{"formula": "orthorhombic AlFeBi2O6", "sg": "Pmm2, orthorhombic", "case": "(001) in-plane biaxial strain of +1%", "xc": "DFT (LDA)", "remark": "not the ground state; doubtful", "conduction-band effective mass [m_0]": 2.06}
{"formula": "monoclinic CuAgO2", "sg": "C2/m, monoclinic", "case": "(001) in-plane biaxial strain of -2%", "xc": "DFT-PBE", "DOS near E_F (about ±0.2 eV) [states/eV per atom]": 0.295, "avg. Fermi velocity v_F [10⁵ m/s]": 1.923, "strain energy per atom [meV atom⁻¹]": 4.485}
{"formula": "orthorhombic GaCu2Ag3Ni2", "sg": "Pmmm, orthorhombic", "case": "at a pressure of 3 GPa", "xc": "DFT-PBE", "a-axis length [Å]": 3.798, "b-axis lattice constant [Å]": 4.019, "length of lattice vector c [Å]": 7.264, "ρ [g/cm^3]": 9.552, "mean NN distance [Å]": 2.604, "distance from copper to the closest atom in its first coordination shell [Å]": 2.613}
{"formula": "SrSnTi2O6", "sg": "P4/mmm", "xc": "DFT-PBEsol", "formation energy [eV per atom]": -2.8}
{"formula": "orthorhombic ordered Zr0.5Ti0.5O2", "sg": "Cmmm, orthorhombic", "xc": "DFT (LDA)", "theoretical E_g [eV]": 2.1, "experimental value": "Zr0.5Ti0.5O2 (alloy, Pbcn): band gap = 3.65 eV (diffuse reflectance at room temperature)"}
{"formula": "AlTaO4", "sg": "P-4m2", "case": "on the lattice of ScTaO4", "xc": "GW (G0W0 from PBEsol)", "theoretical lowest direct band-gap energy E_dir [eV]": 4.256}
{"formula": "tetragonal Ni8CAs", "sg": "P4/mmm, tetragonal", "xc": "DFT-PBEsol", "formation energy [eV per atom]": 0.6}
{"formula": "rhombohedral FeBi2ScO6", "sg": "R3, rhombohedral", "case": "uniaxially strained by +1.5% along [0001]", "xc": "HSEsol", "remark": "not the ground state", "maximum atom-resolved spin moment [μB]": 3.970}
{"formula": "full-Heusler Mn2VSi", "xc": "DFT (r2SCAN)", "remark": "doubtful", "DOS near E_F (about ±0.2 eV) [states/eV per atom]": 0.507, "avg. Fermi velocity v_F [10⁵ m/s]": 2.663, "spin polarisation in the vicinity of the Fermi level [%]": -5.52, "G_VRH [GPa]": 52.30, "aggregate Young's modulus Y (VRH) [GPa]": 134.5, "elastic modulus C11 [GPa]": 120.6}
{"formula": "monoclinic Hg4GeS6", "sg": "Cc, monoclinic", "case": "under biaxial strain of +1.5% in the (001) plane, other dimensions fixed", "xc": "HSE06@PBE", "theoretical E_g [eV]": 1.1}
{"formula": "cubic HgPd3", "sg": "Pm-3m, cubic", "xc": "DFT-PBEsol", "elastic modulus C44 [GPa]": 65.02, "ν_VRH": 0.392, "polycrystalline longitudinal elastic wave velocity v_l [km s⁻¹]": 4.094, "polycrystalline transverse sound velocity [km s⁻¹]": 1.729, "elastic-constant Debye temperature T_D [K]": 232.3}
{"formula": "trigonal ordered Si0.5Ge0.25Sn0.25", "sg": "P3m1, trigonal", "xc": "DFT-PBE", "a-axis length [Å]": 4.115, "length of lattice vector c [Å]": 6.805, "ρ [g/cm^3]": 4.119, "mean NN distance [Å]": 2.488, "distance from germanium to the closest atom in its first coordination shell [Å]": 2.445, "largest Ge–ligand distance in the first coordination shell [Å]": 2.496}